Formula & Symmetry & System & lab value & Functional & Remark & Result \\
\hline
Li8SnGeO8 & Amm2 & - & - & evGW0@PBEsol & - & theoretical smallest direct gap 6.100 eV \\
monoclinic In3Ga3AsN5 & Pm & - & - & r2SCAN+D3(BJ) & - & formation energy -0.22 eV per atom \\
orthorhombic K2CdSiTe4 & Fmm2 & (010) in-plane biaxial strain of +1.5% & - & PET-OMAD-S (machine-learned potential) & - & energy relative to the unstrained cell 1.764 meV/atom; mean in-plane stress, positive in tension 0.560 GPa \\
orthorhombic MoW3 & Cmcm & - & - & MACE-MPA-0 (machine-learned potential) & - & volume 15.9 Å³ per atom \\
monoclinic KIn2GaI4 & P2/m & - & - & DFT (PBEsol) & - & formation energy -0.77 eV per atom \\
V5S8 & C2/m & +0.5% biaxial strain in the (100) plane & unstrained V5S8 (C2/m): ordered moment 1.5 μB (for V, neutron diffraction) & DFT (PBEsol) & - & density of states within about 0.4 eV of the Fermi level 0.685 states/eV per atom; spin polarisation near the Fermi level 18.18 %; largest spin moment on one atom 1.394 μB; energy relative to the unstrained cell 0.372 meV/atom; mean in-plane stress, positive in tension 1.000 GPa \\
tetragonal Ce2Se2BrCl & P-4m2 & +2% [001] uniaxial strain & - & PBEsol+SOC & - & magnetic moment 0.30 μB per atom \\
cubic CsMnBr3 & Pm-3m & same cell size and shape as CsMnCl3 & unstrained CsMnBr3 (P63/mmc): ordered moment 3.3 μB (for Mn, neutron diffraction) & hybrid DFT (HSE06) & - & hole mass (harmonic mean over directions) 0.695 m_e; largest spin moment on one atom 4.459 μB \\
cubic RhCo3N & Pm-3m & - & - & DFT (PBEsol) & - & volume 10.4 Å³ per atom \\
tetragonal EuSe2 & I4/mmm & - & EuSe2 (tetragonal, I4/mcm): saturation moment per atom 2.333 μB (single crystal, in a saturating field, 2 K, isothermal magnetisation) & PBEsol+SOC & - & magnetic moment 2.11 μB per atom \\
orthorhombic TaV3Ir2Co4 & Cmmm & - & - & SevenNet-0 (machine-learned potential) & - & volume 12.9 Å³ per atom \\
rhombohedral Y4CuAg2In & R-3m & - & - & hybrid DFT (HSE06) & - & theoretical band gap 0.00 eV \\
orthorhombic AlO & Imm2 & - & - & PBE0 & - & theoretical band gap 3.85 eV \\
cubic Mg6TiO8 & Fm-3m & - & - & DFT (PBEsol) & - & hole mass (harmonic mean over directions) 1.971 m_e \\
Sc3TiPd4 & I4/mmm & - & - & PET-MAD-S 1.6 (machine-learned potential) & - & shear modulus (Hill average) 33.35 GPa; Young's modulus (Hill average) 90.88 GPa; elastic constant C11 161.0 GPa; elastic constant C12 77.81 GPa; elastic constant C13 93.15 GPa; elastic constant C33 142.1 GPa \\
A15 V3Sn & Pm-3n & -1.5% biaxial strain in the (111) plane, other dimensions held & - & rev-vdW-DF2 & doubtful: the average over energy may be far from the value at the Fermi level itself, and can even change the other way & density of states within about 0.2 eV of the Fermi level 1.605 states/eV per atom \\
orthorhombic Ag2CuAl6 & Immm & - & - & hybrid DFT (HSE06) & - & volume 17.7 Å³ per atom \\
anti-ReO3-type Na3N & - & - & volume 26.37 Å³/atom (293 K, diffraction) & M06-SX & - & volume 26.4 Å³ per atom \\
trigonal Ga2B2As3Sb & P3m1 & - & - & DFT (PBEsol) & - & elastic Debye temperature 321.3 K \\
tetragonal NaAlSe2 & I-42d & same cell size and shape as AgAlSe2 & - & DFT (PBEsol) & - & mean distance to the nearest neighbour 2.431 Å; mean distance from the Na site to its 4 nearest neighbours 2.678 Å \\
monoclinic La2Mn2Al2C & C2/m & FM state & - & DFT (PBEsol) & - & formation energy -0.17 eV per atom \\
BaCdZn2 & R3m & - & - & DFT (PBEsol) & - & formation energy -0.17 eV per atom \\
TaPd7 & I4/mmm & +1.5% biaxial strain in the (110) plane & - & DFT (PBEsol) & - & volume 15.1 Å³ per atom \\
tetragonal Sr4Bi2S & I4/mmm & - & - & hybrid DFT (HSE06) & - & electron effective mass 0.09 electron masses \\